{"compound": "RhAl3S6", "space_group": "R-3", "system": "+1.6% strain applied along the [0001] axis", "method": "LDA", "atomic volume [Å3/atom]": 17.1}
{"compound": "TaSi3CGe3", "space_group": "Pmm2", "method": "LDA", "atomic volume [Å3/atom]": 18.4}
{"compound": "Li10N3Br", "space_group": "P-6m2", "system": "(0001) in-plane biaxial strain of +2%", "method": "PBEsol+D3(BJ)", "atomic volume [Å3/atom]": 13.0}
{"compound": "BaPtGa2", "space_group": "R-3m", "method": "PBEsol", "atomic volume [Å3/atom]": 23.4}
{"compound": "BaSrAg2Ge6", "space_group": "Amm2", "method": "HSE06", "atomic volume [Å3/atom]": 22.6}
{"compound": "CsKTe", "space_group": "F-43m", "method": "vdW-DF2", "atomic volume [Å3/atom]": 55.1}
{"compound": "rutile SnO2", "space_group": "P42/mnm", "system": "+3.6% uniaxial strain along [001]", "method": "PBEsol", "atomic volume [Å3/atom]": 12.4, "measured": "unstrained SnO2 (P42/mnm): volume 11.92 Å³/atom (diffraction)"}
{"compound": "magnesium metasilicate", "space_group": "P2_1/m", "method": "r2SCAN+rVV10", "atomic volume [Å3/atom]": 10.9, "measured": "MgSiO3 (Pbca): volume 10.39 Å³/atom (diffraction)"}